DFT results

According to DFT (r2SCAN), tetragonal Tl3Dy5 (space group I4/mcm) has a formation energy of -0.43 eV/atom.
At the DFT (r2SCAN) level, Ti5Ni6Al (space group Immm) shows a formation energy of -0.43 eV/atom.
At the DFT (r2SCAN) level, monoclinic AmSiF7 (space group P2_1) shows a formation energy of -3.68 eV/atom.
In experiments on LaZn5 (P6/mmm), the formation enthalpy is -188.4 kJ/mol (powder, 298 K, solution calorimetry in liquid tin). At the DFT (r2SCAN) level, LaZn5 (space group P6/mmm) shows a formation energy of -0.35 eV/atom.
At the DFT (r2SCAN) level, orthorhombic Au3BaP (space group Cmcm) shows a formation energy of -0.55 eV/atom.
According to DFT (r2SCAN), tetragonal Ta2CaLi2O7 (space group I4/mmm) has a formation energy of -3.02 eV/atom.
According to DFT (r2SCAN), orthorhombic Cu2Pu (space group Imma) has a formation energy of -0.10 eV/atom.
According to r2SCAN+U, Li2VBr2Cl2 (space group Cmmm) has a formation energy of -1.69 eV/atom.